{"formula": "ordered ZnTe0.5S0.5 (112) surface", "sg": "P-4m2, no. 115", "xc": "r²SCAN+rVV10", "ionization potential [eV]": 5.7}
{"formula": "LiCuIn2Te4", "sg": "I-4", "xc": "HSE06+D3", "computed least direct gap [eV]": 1.79, "computed band gap with spin-orbit coupling [eV]": 1.51, "density [g/cm³]": 5.65, "energy above competing phases [meV/atom]": 5}
{"formula": "Ti3N", "sg": "R-3c, no. 167", "xc": "DFT-r2SCAN", "ratio of the second-greatest to the greatest of the three principal plasma energies": 0.70, "share of sunlight that a flat surface absorbs [%]": 45, "transmittance of daylight through a film 200 nm thick [%]": 0.00, "plasmonic quality −ε1/ε2 at 555 nm": 0.00, "reflectance at 555 nm [%]": 53, "contrast of the reflectance between polarisations at 555 nm [points]": 11}
{"formula": "LiFeAs", "sg": "P4/nmm, no. 129", "xc": "r²SCAN+DMFT at 600 K with no U on the anions and a fixed double counting, paramagnetic, from the conductivity under 0.5 eV", "plasma energy of the conductivity under 0.5 eV by DMFT [eV]": 2.51}
{"formula": "MnRh4", "sg": "I4/m, no. 87", "xc": "r²SCAN+DMFT at 600 K with a fixed double counting", "resistivity's change with a tenth of the assumed scattering rate [%]": 15, "paramagnet's power factor at 600 K by DMFT [μW/(cm K²)]": 0.7, "paramagnet's electronic thermal conductivity at 600 K by DMFT [W/(m K)]": 29.6}
{"formula": "YCu2ScTe4", "sg": "P2/m", "xc": "PBE0", "computed band gap [eV]": 1.5}
{"formula": "ZrAl3-type Pd3In", "sg": "I4/mmm, no. 139", "xc": "DFT-r2SCAN", "ratio of the second-greatest to the greatest of the three principal plasma energies": 1, "share of sunlight that a flat surface absorbs [%]": 34, "transmittance of daylight through a film 10 nm thick [%]": 23, "plasmonic quality −ε1/ε2 at 633 nm": 0.57, "reflectance at 633 nm [%]": 68, "contrast of the reflectance between polarisations at 633 nm [points]": 1}
{"formula": "Sr6Nb2O11", "sg": "P1", "xc": "DFT-HSE06", "computed least direct gap [eV]": 5.14}
{"formula": "Ba3As4", "sg": "Fdd2", "xc": "Meep, on r²SCAN+rVV10 with the gap of HSE06", "wire-grid extinction ratio at 365 nm [dB]": 20.3, "wire-grid transmittance at 365 nm [%]": 69}
{"formula": "spinel ZnGa2O4", "sg": "Fd-3m, no. 227", "measured": "electronic permittivity 3.78 (single crystal, infrared ellipsometry)", "xc": "HSE06, on the structure from r²SCAN0", "electronic permittivity in HSE06": 3.61}
{"formula": "Mg2CdZnS4", "sg": "I-42m, no. 121", "case": "temperature: 300, mass of: Cd, mass: 200.6", "xc": "Boltzmann equation in r²SCAN, with Cd's mass set to 200.6", "share of the lattice thermal conductivity that is tunnelling between modes at 300 K by the Boltzmann equation in r2SCAN, with one element's mass changed [%]": 1.00, "share of the heat-carrying phonons' scattering that is by four-phonon collisions at 300 K by the Boltzmann equation in r2SCAN, with one element's mass changed [%]": 12.0, "free path beyond which half of the heat is carried at 300 K by the Boltzmann equation in r2SCAN, with one element's mass changed [nm]": 246.2, "lattice thermal conductivity along a at 300 K by the Boltzmann equation in r2SCAN, with one element's mass changed [W/(m K)]": 9.91, "lattice thermal conductivity along b at 300 K by the Boltzmann equation in r2SCAN, with one element's mass changed [W/(m K)]": 9.91, "lattice thermal conductivity along c at 300 K by the Boltzmann equation in r2SCAN, with one element's mass changed [W/(m K)]": 7.76}
{"formula": "RuGa2 (131) surface", "sg": "Fddd, no. 70", "xc": "DFT-r2SCAN", "work function [eV]": 4.6}
{"formula": "antifluorite Rb2S", "sg": "Fm-3m, no. 225", "measured": "volume 37.31 Å³/atom (diffraction)", "xc": "HSEsol", "volume [Å³/atom]": 38}
{"formula": "Li2V4O11", "sg": "C2/m, no. 12", "xc": "DD-r²SCANH", "excess of the least direct gap over the band gap by DD-r2SCANH [eV]": 0.24}
{"formula": "TaRhGa", "sg": "P-62m, no. 189", "xc": "phonons alone in PBEsol, at 300 K, with spin-orbit coupling", "phonon-limited resistivity at 300 K, with spin-orbit coupling [μΩ cm]": 77.07, "mean free path of electrons at 300 K, with spin-orbit coupling [nm]": 3.3}
{"formula": "BiMoO4", "sg": "Cmcm", "xc": "Boltzmann equation in r²SCAN", "share of the lattice thermal conductivity that is tunnelling between modes at 300 K by the Boltzmann equation in r2SCAN [%]": 13.19, "mean width of the phonons, as a share of their frequency, at 300 K by the Boltzmann equation in r2SCAN [%]": 3.31}
{"formula": "Li3Sc2", "sg": "I4/mmm, no. 139", "xc": "DFT-r2SCAN", "root-mean-square Fermi velocity [10⁵ m/s]": 2.54, "plasma frequency along a [eV]": 2.87, "plasma frequency along b [eV]": 2.87, "plasma frequency along c [eV]": 2.39}
{"formula": "Zr2Fe3Ir", "sg": "R-3m", "xc": "DFT-r2SCAN", "shear modulus [GPa]": 83, "Young's modulus [GPa]": 213}
{"formula": "CaPd3O4 (211) surface", "sg": "Pm-3n, no. 223", "xc": "DFT-r2SCAN", "surface energy [J/m2]": 1.5}
{"formula": "chalcopyrite AgInTe2", "case": "temperature: 300, grain: 20, mass of: Ag, mass: 197.0", "xc": "Boltzmann equation in r²SCAN, with Ag's mass set to 197", "mean lattice thermal conductivity at 300 K by the Boltzmann equation in r2SCAN, with one element's mass changed [W/(m K)]": 1.28, "lattice thermal conductivity in its best direction at 300 K by the Boltzmann equation in r2SCAN, with one element's mass changed [W/(m K)]": 1.36, "lattice thermal conductivity in its worst direction at 300 K by the Boltzmann equation in r2SCAN, with one element's mass changed [W/(m K)]": 1.24, "ratio of the best direction's lattice thermal conductivity to the worst's at 300 K by the Boltzmann equation in r2SCAN, with one element's mass changed": 1.10, "mean lattice thermal conductivity with one isotope of each element at 300 K by the Boltzmann equation in r2SCAN, with one element's mass changed [W/(m K)]": 1.29, "mean width of the phonons, as a share of their frequency, at 300 K by the Boltzmann equation in r2SCAN, with one element's mass changed [%]": 4.16}
{"formula": "KNO3 phase II", "case": "temperature: 300, bands: hse06, carriers: holes, doping: 19", "xc": "strained cells' stresses (r²SCAN+rVV10)", "longitudinal modulus, as AMSET was given it [GPa]": 36}
{"formula": "CdI2-type SiS2", "case": "scheme: MBD, parts: layers", "xc": "HSE06+TS (on r²SCAN+D3's structures)", "exfoliation energy in HSE06+TS [meV/Å²]": 20.7}
{"formula": "CaHfBr6", "sg": "P-31m, no. 162", "xc": "PBE0", "static dielectric constant": 4}
{"formula": "CaFe4O6", "sg": "Cmcm", "measured": "volume 10.61 Å³/atom (diffraction)", "xc": "r²SCAN+rVV10", "volume [Å³/atom]": 10}
{"formula": "monoclinic GeAs", "sg": "C2/m, no. 12", "xc": "r²SCAN+rVV10", "bulk modulus [GPa]": 34}
{"formula": "Cd3BeS4", "sg": "I-42m, no. 121", "case": "temperature: 300", "xc": "Boltzmann equation in the hybrid HSE06", "mean lattice thermal conductivity at 300 K by the Boltzmann equation in HSE06 [W/(m K)]": 7.40, "lattice thermal conductivity in its worst direction at 300 K by the Boltzmann equation in HSE06 [W/(m K)]": 6.99, "ratio of the best direction's lattice thermal conductivity to the worst's at 300 K by the Boltzmann equation in HSE06": 1.09, "mean width of the phonons, as a share of their frequency, at 300 K by the Boltzmann equation in HSE06 [%]": 1.22, "share of the lattice thermal conductivity that is tunnelling between modes at 300 K by the Boltzmann equation in HSE06 [%]": 1.22}
{"formula": "Mg2MnWO6", "sg": "R3, no. 146", "xc": "HSE06, on the structure from r²SCAN+U, of the electrons alone, at long wavelengths", "birefringence": 0.012, "refractive index": 2.062}
{"formula": "Ca4MnTiO8", "sg": "P-1, no. 2", "xc": "harmonic phonons in HSE06 (as a correction to r²SCAN's, with PBEsol+U's Born charges)", "mean phonon frequency by HSE06 [cm⁻¹]": 340.6, "zero-point energy by HSE06 [meV per atom]": 63.3, "lowest phonon among the waves that double the cell (negative if imaginary) by HSE06 [cm⁻¹]": 43, "highest phonon by HSE06 [cm⁻¹]": 859}
{"formula": "La3SbO7", "sg": "Cmcm", "xc": "DFT-r2SCAN", "bulk modulus [GPa]": 129}
{"formula": "BeAl2SiN4 (230) surface", "sg": "Pmn21, no. 31", "xc": "DFT-r2SCAN", "surface energy [J/m2]": 2.3}
{"formula": "cubic Laves phase LuCo2", "xc": "phonons alone in PBEsol, with the spins held in order, at 300 K", "phonon-limited mean free path of electrons at 300 K [nm]": 9.4, "phonon-limited resistivity at 300 K [μΩ cm]": 26.97}
{"formula": "Rb2Te2", "sg": "P-62m", "xc": "r²SCAN+rVV10", "density [g/cm³]": 3.79, "energy above competing phases [meV/atom]": 31, "cohesive energy [eV/atom]": 2.67}